First-principles data

* MgNi in No. 221: r2SCAN meta-GGA modulus of rigidity 52 GPa, elastic modulus (E) 132 GPa
* GaYZr$_{2}$ in No. 123: r2SCAN meta-GGA calculated electronic band gap 0.00 eV
* β-stannous selenide: r2SCAN+rVV10 E$_{form}$ -0.46 eV/atom [experiment: formation enthalpy = -94.5 kJ/mol, or -0.49 eV/atom (β, 298 K)]
* cubic Laves phase Co$_{2}$Hf: r2SCAN meta-GGA E$_{form}$ -0.28 eV/atom [experiment: formation enthalpy = -118.2 kJ/mol (298 K, direct synthesis calorimetry)]
* Cd$_{4}$Te$_{5}$Zn(210) surface in No. 82: r2SCAN+rVV10 IP 5.49 eV
* VFeAs2 in Pbcn: r2SCAN meta-GGA net spin moment 0.00 Bohr magnetons per atom
* akimotoite (magnesium metasilicate) in No. 148, interstitial Ni atom (Ni$_{\mathrm{i}}$): r2SCAN meta-GGA binding energy of an extra nickel atom to the host lattice -6.53 eV, volume occupied by a single inserted Ni atom 15.9 Å³, change in total cell magnetisation on addition of one nickel atom 0.00 Bohr magnetons
* zinc diazide in No. 14: r2SCAN+rVV10 calculated electronic band gap 3.85 eV